Experiment gives W2BiCuO8 (P1) a volume of 13.12 Å³/atom (diffraction). PBEsol predicts that W2BiCuO8 (P1) has a volume per atom of 13.3 Å³/atom. MACE-MPA-0 (machine-learned potential) gives Rh6CuNiAl4 (I4/mmm) a volume per atom of 13.3 Å³/atom. Experimentally, unstrained SiC (F-43m) has a volume of 10.35 Å³/atom (diffraction). AM05 predicts that 3C-carborundum (+0.5% biaxial strain in the (110) plane) has a volume per atom of 10.4 Å³/atom. BEEF-vdW gives Pd2V3 (I4/mmm) a volume per atom of 14.4 Å³/atom. MACE-MPA-0 (machine-learned potential) gives PbZrCaSrO6 (R3) (+0.8% uniaxial strain along [1-100]) a volume per atom of 14.7 Å³/atom. r2SCAN+SOC predicts that TaLi7O6 (R3) (-1.5% biaxial strain in the (11-20) plane) has a volume per atom of 9.0 Å³/atom. optB88-vdW gives Hf2Si (I4/mcm) a volume per atom of 18.7 Å³/atom. When unstrained RuO2 (P42/mnm) is measured, the volume is 10.46 Å³/atom (diffraction). r2SCAN gives ruthenium oxide (RuO2) (P42/mnm) (+1.5% biaxial strain in the (110) plane) a volume per atom of 10.6 Å³/atom. PET-OMat-S (machine-learned potential) gives Cu3Pt2Mo3 (P-4m2) a volume per atom of 14.3 Å³/atom. PET-OMAD-S (machine-learned potential) gives MgScCu3Ag (R3m) a volume per atom of 15.2 Å³/atom. MACE-MPA-0 (machine-learned potential) predicts that ZnAg4La (Cmmm) has a volume per atom of 21.1 Å³/atom. MACE-MPA-0 (machine-learned potential) gives Ga6P3SbAs2 (Cm) a volume per atom of 23.2 Å³/atom. LDA predicts that IrTiTa2 (Fm-3m) has a volume per atom of 15.5 Å³/atom. PBEsol gives CdHg3SSe2Te (Cm) a volume per atom of 29.1 Å³/atom. LDA predicts that GaZnTiHf (I-4m2) has a volume per atom of 15.7 Å³/atom. PBEsol predicts that AlBN2 (Pmn21) has a volume per atom of 8.0 Å³/atom. HSE06 gives Al3NP2 (P3m1) (at 5 GPa) a volume per atom of 16.1 Å³/atom. PET-OMat-S (machine-learned potential) predicts that Co6VTiSc4 (C2/m) has a volume per atom of 14.4 Å³/atom. MS-PBEl predicts that Mn2CaSi2N (I4/mmm) (remark: not the ground state) has a volume per atom of 14.9 Å³/atom. Measurements on unstrained PdMn (Pm-3m) find a volume of 15.63 Å³/atom (diffraction). HSE06 predicts that B2 PdMn (Pm-3m) (-2.4% biaxial strain in the (001) plane) (remark: not the ground state) has a volume per atom of 15.6 Å³/atom. PET-OMat-S (machine-learned potential) predicts that ZnMg3Se4 (P-43m) has a volume per atom of 26.1 Å³/atom. In experiments on CdHgO2 (C2/m), the volume is 15.04 Å³/atom (diffraction). BEEF-vdW predicts that CdHgO2 (Pmmn) has a volume per atom of 14.7 Å³/atom. MS2 gives AuCs2H5 (I4mm) a volume per atom of 23.1 Å³/atom. SevenNet-l3i5 (machine-learned potential) predicts that HfSnK2Se4 (P2/m) has a volume per atom of 29.1 Å³/atom. SOGGA gives MnCa2N2 (C2/m) (remark: not the ground state) a volume per atom of 14.8 Å³/atom. r2SCAN gives Ir4Ti3HfY2 (C222) a volume per atom of 19.8 Å³/atom. PBEsol gives CdMg5Te3Se3 (Pmm2) a volume per atom of 23.3 Å³/atom. PBEsol gives CsGaCl3 (P-1) a volume per atom of 34.0 Å³/atom. HSE12s+SOC gives Sc2HfCu (P4/mmm) (-0.5% uniaxial strain along [001]) a volume per atom of 20.7 Å³/atom. In experiments on unstrained AuTi (Pm-3m), the volume is 17.23 Å³/atom (diffraction). EAM (force field) gives B19 AuTi (-3% biaxial strain in the (100) plane) a volume per atom of 17.3 Å³/atom. HSE06 predicts that Au3Zr (P63/mmc) has a volume per atom of 18.5 Å³/atom. SevenNet-0 (machine-learned potential) predicts that AuTiSi2 (P4/mmm) (remark: doubtful: it relaxed to a cell whose proportions differ from the given one's by over 8%) has a volume per atom of 15.6 Å³/atom.